Computed values

We ran r2SCAN meta-GGA on Sr2BeSi2O7 [P-42_1m, No. 113] and found that its shear modulus is 63 GPa and its Young's modulus is 160 GPa.
When BaSrGe4 [P-3m1] is calculated with r2SCAN meta-GGA, the formation energy is -0.59 eV/atom.
We ran r2SCAN meta-GGA on Cu2MgSiSe4 [I-4, No. 82] and found that its volume is 22.0 Å³/atom. Experiment gives Cu2MgSiSe4 (Pmn21) a volume of 21.98 Å³/atom (293 K, diffraction).
When CoFeF5 [P-1, No. 2] is calculated with r²SCAN+U, the density is 3.93 g/cm³ and the energy above competing phases is 63 meV/atom.
When La2Cr2B3 [P-42m, No. 111] is calculated with r2SCAN meta-GGA, the net magnetic moment is 0.00 μB/atom.
We ran r2SCAN meta-GGA on SrMn2Co2AlGe2Si [P4mm, No. 99] and found that its volume is 15.7 Å³/atom.
When a Sc2PtAl(110) slab [Fm-3m, No. 225] is calculated with r2SCAN meta-GGA, the work function is 3.78 eV.
When Sr2LaScO5 [C2, No. 5] is calculated with r2SCAN meta-GGA, the volume is 15.4 Å³/atom.
When Mg2Fe6Ni6As7 [P-6, No. 174] (double counting: fixed, bands: r2scan, kelvin: 600) is calculated with r²SCAN+DMFT at 600 K with a fixed double counting, the magnetic ions' share of the states at the poorer edge of the gap by DMFT, taken as 0 if there is no gap or a wide band sets it is 0.00 %.
We ran r²SCAN+rVV10 on Ag3RuCl6 [P-31c, No. 163] and found that its volume is 21.7 Å³/atom.
We ran r2SCAN meta-GGA on Ba2AgC [P-1, No. 2] and found that its net magnetic moment is 0.00 μB/atom.
When ScMnAu4 [P4/mmm] is calculated with r2SCAN meta-GGA, the theoretical band gap is 0.00 eV.
When a Mo3Mn(112) slab [P4/mmm, No. 123] is calculated with r2SCAN meta-GGA, the surface energy is 3.02 J/m2.
When CuHfSnO5 [P21] is calculated with r²SCAN+rVV10, the density is 7.79 g/cm³.
When Sc3PbB [Pm-3m] is calculated with r2SCAN meta-GGA, the volume is 20.4 Å³/atom. As measured, it has a volume of 19.75 Å³/atom (diffraction).
We ran r2SCAN meta-GGA on BaLaFe4As4 [P4/mmm, No. 123] and found that its volume is 20.1 Å³/atom.
We ran G₀W₀@HSE06 on PbMgCd4O2(OH)6F4 [Pm] and found that its least direct gap by G0W0 from HSE06 is 3.44 eV and its excess of the least direct gap over the band gap by G0W0 from HSE06 is 0.03 eV.
We ran r²SCAN+rVV10 on BiCuInSe4 [P-3m1] and found that its net magnetic moment is 0.00 μB/atom.
When LiTiSCl3 [P-31m] is calculated with HSE06 hybrid DFT, the theoretical least direct gap is 1.31 eV.
When CaRuSiSe5 [Pca2_1, No. 29] is calculated with r2SCAN meta-GGA, the density is 4.94 g/cm³, the energy above competing phases is 97 meV/atom and the cohesive energy is 4.09 eV/atom.
When Al3CO2 [P3] is calculated with r²SCAN+rVV10, the density is 3.32 g/cm³, the energy above competing phases is 130 meV/atom, the cohesive energy is 5.94 eV/atom and the states at Fermi level is 0.06 per eV per atom.
When Sc3In3N2O2F20 [P-1] is calculated with r2SCAN meta-GGA, the net magnetic moment is 0.00 μB/atom.
When Ti9Mo3Al4 [P4/mmm, No. 123] is calculated with r2SCAN meta-GGA, the density is 5.31 g/cm³, the energy above competing phases is 26 meV/atom, the cohesive energy is 4.91 eV/atom and the states at Fermi level is 0.71 per eV per atom.
When CrSn2O6 [Pmn2_1, No. 31] is calculated with r²SCAN+U+rVV10, the formation energy is -1.98 eV/atom.
We ran r2SCAN meta-GGA on Y2TaO5 [C2/m, No. 12] and found that its density is 6.71 g/cm³, its energy above competing phases is 58 meV/atom and its cohesive energy is 7.34 eV/atom.
We ran r2SCAN meta-GGA on MnSi2 [Fddd, No. 70] and found that its density is 5.29 g/cm³, its energy above competing phases is 125 meV/atom, its cohesive energy is 4.30 eV/atom and its states at Fermi level is 0.14 per eV per atom. Measurements on MnSi2 (phase not stated) find a density of 5.24 g/cm³ (286 K).
When Ni5Mn4Al6Ge3O24 [C2/m, No. 12] is calculated with r2SCAN meta-GGA, the density is 5.05 g/cm³, the energy above competing phases is 17 meV/atom and the cohesive energy is 5.52 eV/atom.
We ran r²SCAN+rVV10 on La2WO6 [Pbca] and found that its volume is 13.8 Å³/atom. As measured, La2WO6 (Pmn21) has a volume of 15.04 Å³/atom (298 K, diffraction).
We ran r2SCAN meta-GGA on Sc2MoO5 [P2_1/c, No. 14] and found that its density is 4.87 g/cm³, its cohesive energy is 6.64 eV/atom and its states at Fermi level is 0.054 per eV per atom.
When Cr2Ga3Si [P4/mmm] is calculated with r2SCAN meta-GGA, the net magnetic moment is 0.00 μB/atom.
We ran DFT (PBEsol) on Cr5AlC4 [P6_3/mmc, No. 194] and found that its density is 5.92 g/cm³, its energy above competing phases is 141 meV/atom and its states at Fermi level is 0.92 per eV per atom.
We ran r2SCAN meta-GGA on LaIn2 [Imma, No. 74] and found that its largest atomic moment is 0.16 μB, its magnetisation is 0.05 T, its size of the spin polarisation at Fermi level is 3 % and its lead of parallel spins over the best other order is 17 meV per magnetic atom.